C2H12Fe2N2O10P2 (P21/c): calculated and measured properties

Volume
- calculated, r2SCAN+U+rVV10: 8.4 Å³/atom
- lab: 8.52 Å³/atom (293 K, diffraction)